Computed values

LDA run on GeSiCSn (space group Cm), -0.75% biaxial strain in the (100) plane finished: average volume per atom = 18.1 Å³ per atom
GGA-PBE run on orthorhombic tridymite (silicon(IV) oxide) (space group C2221), -1% biaxial strain in the (001) plane finished: unit cell dimension a = 4.993 Å, b-axis lattice constant = 8.808 Å, cell parameter along the c axis = 8.396 Å, D_calc = 2.162 g cm⁻³, nearest-neighbor distance averaged over all atoms = 1.620 Å, minimum first-shell distance around Si = 1.615 Å; vs experiment: SiO2 (C2221): a = 5.034, b = 8.755, c = 8.212 Å (diffraction, on the paper's own axes); unstrained SiO2 (α-tridymite, C2221): density 2.26 g/cm³
HSE06@PBE run on ferroelectric LiNbO3 (space group R3c) finished: calculated energy band gap = 5.45 eV; vs experiment: band gap 4.0 eV (approximate value)
PET-OMAD-S (machine-learned potential) run on Ba2LaNbO6 (space group C2/m), -3% biaxial strain in the (001) plane finished: average volume per atom = 15.6 Å³ per atom; vs experiment: unstrained Ba2LaNbO6 (C2/m): volume 15.61 Å³/atom (300 K, diffraction)
GGA-PBEsol run on ordered KSn0.5Ge0.5O2 (space group C2) (remark: without LO-TO splitting) finished: top zone-centre optical mode = 690 1/cm
PET-OMat-S (machine-learned potential) run on GeSi2 (space group P3m1), -2% uniaxial strain along [0001] (remark: without LO-TO splitting) finished: top zone-centre optical mode = 486 1/cm
GGA-PBE run on ordered Hf0.5Zr0.25Ti0.25O2 (space group P-42m), -3% biaxial strain in the (001) plane (remark: doubtful) finished: directional harmonic mean hole mass ⟨1/mh*⟩⁻¹ = 2.574 m_0, strain energy per atom = 28.09 meV/atom
GGA-PBEsol run on ordered CdS0.6Se0.4 (space group R3m), -1.5% biaxial strain in the (11-20) plane, other dimensions held (remark: doubtful) finished: strain energy per atom = 4.763 meV/atom
GGA-PBEsol run on CuPt-ordered Ga0.5Al0.5As, -1.5% uniaxial strain along [0001] finished: calculated energy band gap = 0.72 eV
LDA run on wurtzite Si0.5Ge0.5 finished: average volume per atom = 20.6 Å³ per atom
EAM (force field) run on MgAu2Al (space group P63/mmc), -2% uniaxial strain along [0001] finished: strain energy per atom = 2.912 meV/atom, stress along the uniaxial loading direction (positive for tension) = -2.514 GPa
PET-OMAD-S+D3(BJ) (machine-learned potential) run on W4S3Se5 (space group P3m1), P3m1 order with 15% unlike pairs finished: formation energy = -0.74 eV per atom
rev-vdW-DF2 run on GaBPSb (space group R3m) finished: formation energy = 0.01 eV per atom
r²SCAN run on manganese silicon nitride (space group Pna21), +0.5% biaxial strain in the (010) plane finished: distance from N to its farthest first-shell neighbor = 1.752 Å, strain perpendicular to the (010) plane = -0.427 %
PBE+D3(BJ) run on zinc germanium dinitride (space group P3m1), +2.25% biaxial strain in the (0001) plane, other dimensions held finished: strain energy per atom = 12.86 meV/atom, mean in-plane stress (negative in compression) = 7.404 GPa
r²SCAN run on PbTa4C4Sn (space group P3m1) finished: average volume per atom = 16.7 Å³ per atom
revPBE run on PdPt3Ge2Si2 (space group Pm), on the lattice of PdNi3Ge2Si2 finished: calculated energy band gap = 0.00 eV
PET-OMat-S (machine-learned potential) run on Ta2NbC3 (space group P-62c) (remark: without LO-TO splitting) finished: top zone-centre optical mode = 747 1/cm
GGA-PBEsol run on Li4SrSe2I2 (space group P4/mmm), +2% uniaxial strain along [110], other dimensions held finished: effective mass of electrons = 0.56 m_0
GGA-PBE run on LiYAgP2 (space group Pmmm) finished: near-Fermi-level density of states (DOS, window half-width ≈ 0.2 eV) = 0.387 states/eV per atom
SevenNet-l3i5 (machine-learned potential) run on CdSc2SnO6 (space group P-6m2) finished: formation energy = -2.21 eV per atom
PET-OMAD-S (machine-learned potential) run on Al2GaP2As (space group P3m1), +3% biaxial strain in the (10-10) plane, other dimensions held finished: strain energy per atom = 20.46 meV/atom, mean in-plane stress (negative in compression) = 4.857 GPa
LDA run on ordered Sc0.125Al0.875N (space group Cm), +4.5% shear strain between [100] and [001] finished: directional harmonic mean hole mass ⟨1/mh*⟩⁻¹ = 0.814 m_0
r²SCAN run on ordered Cd0.25Zn0.75O (space group Pm), -1.5% biaxial strain in the (001) plane finished: directional harmonic mean hole mass ⟨1/mh*⟩⁻¹ = 0.425 m_0
PW91 run on Fe3Sn (space group P63/mmc), spins ferromagnetic finished: net spin moment = 1.64 μB/atom; vs experiment: Fe3Sn (P63/mmc): saturation moment per atom 1.7 μB (single crystal, 2 K, SQUID magnetometry)
PET-OMAD-S (machine-learned potential) run on ordered Ge0.5Si0.5C (space group R3m) finished: formation energy = 0.25 eV per atom
PET-MAD-S 1.6 (machine-learned potential) run on ordered LiIn0.5Al0.5Se2 (space group I-4) (remark: without LO-TO splitting) finished: top zone-centre optical mode = 361 1/cm
HSE06 run on gallium monophosphide (space group P63mc), on the lattice of InP finished: calculated minimum direct band gap = 0.540 eV; vs experiment: unstrained GaP (F-43m): smallest direct gap 2.78 eV (298 K, at zone centre)
GGA-PBEsol run on SnSiO4 (space group P321) finished: lowest zone-center optical phonon frequency (negative if imaginary) = -72.00 1/cm, direction-averaged optical dielectric constant = 2.575, long-wavelength index of refraction (isotropic average) = 1.605, linear birefringence (e-ray index minus o-ray index) = -0.045
EAM (force field) run on Ag2CuAl (space group P4/mmm), at 4 GPa finished: lowest zone-center optical phonon frequency (negative if imaginary) = 114.8 1/cm
GGA-PBEsol run on indium monoantimonide (space group P4/mmm), at 1.5 GPa (remark: without LO-TO splitting) finished: top zone-centre optical mode = 153 1/cm; vs experiment: InSb (zincblende, F-43m) at ambient pressure: highest zone-centre phonon 179.6 cm⁻¹ (300 K, polarized micro-Raman)
GGA-PBE run on Ti3VO8 (space group Immm) (remark: doubtful) finished: near-Fermi-level density of states (DOS, window half-width ≈ 0.4 eV) = 0.278 states/eV per atom, electron spin polarization in an energy window around EF = 89.09 %